With HISS, we obtain for Ti2Ir2CoCuAl2 [No. 115] (↑↑↓ spin order) a N(E) within ~0.4 eV of E_F of 0.383 states/eV per atom, an electron spin polarization in an energy window around E_F of 8.14 % and a largest single-site spin moment (m_max) of 1.739 Bohr magnetons.
Calculations on Ti3VC2N2 [No. 166] with PET-OMAD-S (machine-learned potential) yield a formation energy from the elements of -1.38 eV/atom.
With TASK, we obtain for Sr2NiO2Cl2 [No. 139] (spin-paired calculation) a N(E) within ~0.4 eV of E_F of 0.471 states/eV per atom.
Calculations on AgCuIn2S4 [No. 121] (+3.38% [001]/[110] shear strain) with vdW-DF-cx yield a calculated band gap of 0.00 eV.
Calculations on elemental nitrogen [No. 63] (4.5 GPa) with B1WC yield a calculated minimum direct band gap of 8.351 eV. In the lab, N2 (Pa-3) shows an optical gap of 8.5 eV (film, 6 K, VUV absorption).
Calculations on FeNi8Cu2 [C2/m] with MACE-MPA-0 (machine-learned potential) yield a V/N of 11.2 Å3/atom.
Calculations on Pt4In3Ga [I4/mmm] with DFT (r2SCAN) yield a formation energy from the elements of -0.45 eV/atom.
Calculations on TiTaMoIr [No. 216] with DFT (r2SCAN) yield a formation energy from the elements of -0.65 eV/atom.